First-principles data

Compound, Space group, Case, observed, Functional, Result
B11 TiAg, -, ε_biax = +1.5% in the (001) plane, unstrained TiAg (P4/nmm): a = 2.903 Å, PBE, lattice constant a 2.956 Å; lattice constant c 8.094 Å; density 7.315 g/cm³; mean distance to the nearest neighbour 2.871 Å; shortest distance from Ag to its first shell of neighbours 2.944 Å; longest distance from Ag to its first shell of neighbours 2.956 Å
Ti2HfCN2, "P3m1, trigonal", -, -, PBE, lattice constant a 3.115 Å; lattice constant c 7.574 Å; density 8.197 g/cm³; mean distance to the nearest neighbour 2.174 Å; shortest distance from C to its first shell of neighbours 2.171 Å; longest distance from C to its first shell of neighbours 2.242 Å
Pb2ZrGeN4, Cm, -2% biaxial strain in the (100) plane, -, PBEsol, lattice constant a 9.727 Å; lattice constant b 5.810 Å; lattice constant c 5.300 Å; density 8.292 g/cm³; mean distance to the nearest neighbour 2.001 Å; shortest distance from N to its first shell of neighbours 1.829 Å
WMoS4, "P-6m2, hexagonal", -, -, r2SCAN+D3(BJ), lattice constant a 3.169 Å; lattice constant c 12.36 Å; density 6.304 g/cm³; mean distance to the nearest neighbour 2.403 Å